First-principles data

LiAuZn2 [Fm-3m]; r²SCAN; volume per atom 15 Å3/atom
RbBaSb [P63/mmc]; r²SCAN; volume per atom 41 Å3/atom
Te7S [P3221]; r²SCAN+rVV10; volume per atom 34 Å3/atom
Sr2La3C10 [I4/mmm]; r²SCAN; volume per atom 18 Å3/atom
Si7S4 [I-42m]; r²SCAN; volume per atom 23 Å3/atom
NF3 [P213]; r²SCAN+rVV10; volume per atom 14 Å3/atom
Pr2MgNiO6 [P63mc]; r²SCAN; volume per atom 11 Å3/atom
SnGe3S4 [R3]; r²SCANh; volume per atom 24 Å3/atom
BaW2ReN6 [Amm2]; r²SCAN; volume per atom 15 Å3/atom
hexagonal Pd2Ge; r²SCAN; volume per atom 15 Å3/atom
ZnBe3Te4 [I-42m]; r²SCAN; volume per atom 24 Å3/atom
Ga3O4 [C2/m]; r²SCAN; volume per atom 13 Å3/atom
BiTe [R-3m]; r²SCAN+rVV10; volume per atom 33 Å3/atom [measured: BiTe (P-3m1): volume = 33.89 Å³/atom (diffraction)]
Nb3VNi2 [Fmm2]; r²SCAN; volume per atom 15 Å3/atom
Ba4SrFeW2O12 [C2/m]; r²SCAN+U; volume per atom 15 Å3/atom
LiBaIrF6 [P21/c]; r²SCAN; volume per atom 14 Å3/atom
NiGe(BO3)2 [R-3]; r²SCAN+U; volume per atom 9 Å3/atom
KCoMn2O6 [P-1]; r²SCAN+U; volume per atom 11 Å3/atom
Ba3Ge4As6 [C2/m]; r²SCANh; volume per atom 30 Å3/atom
HgZn3Te4 [Pmn21]; r²SCAN+rVV10; volume per atom 30 Å3/atom
PtS2 [Cmmm]; r²SCAN+rVV10; volume per atom 20 Å3/atom [measured: PtS2 (P-3m1): volume = 18.26 Å³/atom (diffraction)]
Y3InRh4O12 [R3]; r²SCAN; volume per atom 12 Å3/atom
CsRb2Ag2GaSeS3 [P21/c]; r²SCAN; volume per atom 32 Å3/atom
CaGeN2 [Pca21]; r²SCAN; volume per atom 14 Å3/atom
Cs3Au7In10 [P-3m1]; r²SCAN; volume per atom 30 Å3/atom
WRe2Te4 [P-1]; r²SCAN+rVV10; volume per atom 25 Å3/atom
TiGeCl6 [R3]; r²SCAN+rVV10; volume per atom 24 Å3/atom
SbAs [P63mc]; HSE; volume per atom 41 Å3/atom [measured: SbAs (R-3m): volume = 25.35 Å³/atom (diffraction)]
Li2GeSiO2N2 [Pmn21]; HSE; volume per atom 10 Å3/atom
WMoS4 [P-3m1]; r²SCAN+rVV10; volume per atom 18 Å3/atom
Hf2WC3 [R-3m]; r²SCAN; volume per atom 12 Å3/atom
Nd3Th [Pm-3m]; r²SCAN+rVV10; volume per atom 34 Å3/atom